Computed values

| compound | symmetry | case | method | remark | result | experimental value |
|---|---|---|---|---|---|---|
| Y<sub>3</sub>ScIn<sub>4</sub>Al<sub>4</sub>N<sub>12</sub> | P3m1, trigonal | - | LDA (VWN) | - | computed widest gap near the Fermi level 1.482 eV; computed gap between filled and empty levels 1.482 eV | - |
| PtAl2 | I4/mmm | under +1% of biaxial strain in the (001) plane | GGA-PBEsol | - | density of states within about 0.4 eV of the Fermi level 0.405 states/eV per atom | - |
| ordered Ba<sub>0.5</sub>Sr<sub>0.5</sub>Hf<sub>0.5</sub>Zr<sub>0.5</sub>O<sub>3</sub> | P4/nmm, tetragonal | - | optB86b-vdW | doubtful: it includes the strain energy of another functional's geometry | formation energy -3.59 eV/atom | - |
| orthorhombic GeSe | - | - | HSE06@PBE | - | computed smallest direct gap 1.437 eV | smallest direct gap 1.21 eV (orthorhombic layered, 300 K, photoreflectance) |
| (100) Au<sub>3</sub>Bi surface | Pmmn, orthorhombic | 4.6 Å thin film | MACE-MPA-0 (machine-learned potential) | - | surface energy 0.65 J/m2 | - |
| ordered W<sub>0.5</sub>Mo<sub>0.5</sub>N | P3m1, trigonal | - | PET-MAD-S 1.6 (machine-learned potential) | - | elastic constant C44 168.0 GPa | - |
| NbSi<sub>4</sub>C<sub>5</sub> | Cm, monoclinic | N<sub>C</sub> (next to 4 Si), 1-in-25 replacement | GGA-PBEsol | - | density of states within about 0.4 eV of the Fermi level 0.224 states/eV per atom | - |
| MgBrI | P3m1, trigonal | nanosheet, layer number N = 1 | HSE06@PBE | doubtful | ionization energy 6.75 eV | - |
| SnGeSi2O8 | P1 | - | rigid-ion Morse (force field) | - | bulk modulus 23 GPa | - |
| Cd<sub>2</sub>ZnS<sub>2</sub>Se | P3m1, trigonal | neutral v<sub>Se</sub> (site 2 of 2), relative to the pure elements, supercell of 36 atoms | PET-OMat-S (machine-learned potential) | - | formation energy 2.10 eV | - |
| LaAgOS | P4/nmm, tetragonal | - | GGA-PBE | - | volume 19.0 Å³/atom | volume 18.74 Å³/atom (diffraction) |
| LaC<sub>2</sub> | - | (001) slab, ~13 Å thick, outermost C replaced by Si | PBE+D3(BJ) | - | density of states within about 0.2 eV of the Fermi level 0.362 states/eV per atom | - |
| ordered Sn<sub>0.5</sub>Ge<sub>0.25</sub>Si<sub>1.25</sub>C | Pm, monoclinic | - | rSCAN | doubtful: it includes the strain energy of another functional's geometry | formation energy 0.66 eV/atom | - |
| NiCu<sub>2</sub> | Fm-3m, cubic | Mn<sub>Ni</sub>, 1-in-8 replacement | GGA-PBEsol | doubtful: the moment doesn't fit the electron count, so bands are partly filled on this k-mesh | net spin moment of the cell 3.904 μB; largest spin moment on one atom 3.599 μB | - |
| (10-10) BaCu surface | P6<sub>3</sub>/mmc, hexagonal | 3.9 Å thin film | LDA | doubtful: it includes the strain energy of another functional's geometry | surface energy 0.93 J/m2 | - |
| ordered BiSbSe<sub>0.5</sub>Te<sub>2.5</sub> | Pm, monoclinic | nanosheet, 2 monolayers | HSE | - | computed band gap 0.69 eV | - |
| (100) La<sub>3</sub>Sc surface | Imm2, orthorhombic | 7.2 Å thin film | GGA-PBEsol | - | mean distance to the nearest neighbour 3.339 Å; distance between the film's outermost nuclei 5.525 Å; shortest distance between two atoms 3.240 Å | - |
| (100) LiTiO<sub>2</sub> surface | I4<sub>1</sub>/amd, tetragonal | 10.2 Å thin film | r²SCAN | - | density of states within about 0.2 eV of the Fermi level 0.350 states/eV per atom | - |
| (110) CsCl-type ScRu surface | - | 4.5 Å thin film | GGA-PBEsol | doubtful: it includes the strain energy of another functional's geometry | surface energy 2.19 J/m2 | - |
| ordered In<sub>0.5</sub>Al<sub>0.5</sub>N | P3m1, trigonal | neutral v<sub>Al</sub>, relative to the pure elements, supercell of 36 atoms | GGA-PBEsol | - | formation energy 8.71 eV | - |
| TiTa2NbC4 | P2/m | neutral Nb vacancy, 32-atom cell, from the pure elements | rev-vdW-DF2 | doubtful: it includes the strain energy of another functional's geometry | formation energy 5.07 eV | - |
| Li<sub>4</sub>NF | I4<sub>1</sub>/a, tetragonal | - | GGA-PBE | - | computed widest gap near the Fermi level 2.268 eV; computed gap between filled and empty levels 2.268 eV | - |
| (11-20) ordered InP<sub>0.4</sub>As<sub>0.2</sub>Sb<sub>0.4</sub> surface | R3m, rhombohedral | 8.7 Å thin film | HSEsol | - | computed smallest direct gap 1.413 eV | - |
| InRu | Pm-3m, cubic | Sc<sub>In</sub>, 1-in-16 replacement | GGA-PBEsol | doubtful | density of states within about 0.4 eV of the Fermi level 0.925 states/eV per atom | - |
| chalcopyrite CuInSe2 | I-42d | (110) surface, 4.1 Å film | HSE | - | ionization energy 5.94 eV | CuInSe2 (I-42d): ionisation energy 5.65 eV (single crystal, (011) face, photoelectron spectroscopy) |
| zinc-blende SnC | F-43m, cubic | B<sub>Sn</sub>, 12.5% B doping | HSEsol | doubtful | net spin moment of the cell 0.408 μB; largest spin moment on one atom 0.033 μB | - |
| rutile (TiO<sub>2</sub>) | - | (001) surface plane, 4.5 Å thin film | PW91 | doubtful: it includes the strain energy of another functional's geometry | surface energy 1.90 J/m2 | TiO2 (rutile, P42/mnm): mean surface energy 2.2 J/m² (surface enthalpy) |
| (110) ordered K<sub>0.5</sub>Na<sub>0.5</sub>Au surface | P4/mmm, tetragonal | 8.0 Å thin film | RPBE | - | surface energy 0.26 J/m2 | - |
| ZrSi<sub>3</sub>O<sub>8</sub> | Cmmm, orthorhombic | - | GGA-PBE | doubtful: it includes the strain energy of another functional's geometry | formation energy -2.64 eV/atom | - |
| hexagonal Pd<sub>2</sub>Si | - | - | GGA-PBE | - | density of states within about 0.4 eV of the Fermi level 0.224 states/eV per atom | - |
| ordered BiSb<sub>3</sub>Se<sub>2.5</sub>S<sub>0.5</sub>Te<sub>3</sub> | Pm, monoclinic | - | PBE+D3(BJ) | - | density 6.682 g/cm³; mean distance to the nearest neighbour 2.917 Å; lattice constant a 7.216 Å; lattice constant b 4.163 Å; lattice constant c 19.52 Å; β of the conventional cell 97.12 ° | - |
| ordered CdGe<sub>0.5</sub>Si<sub>0.5</sub>O<sub>3</sub> | R3, rhombohedral | neutral H<sub>i</sub>, 40-atom supercell | LDA | - | computed widest gap near the Fermi level 1.930 eV; computed gap between filled and empty levels 0.000 eV | - |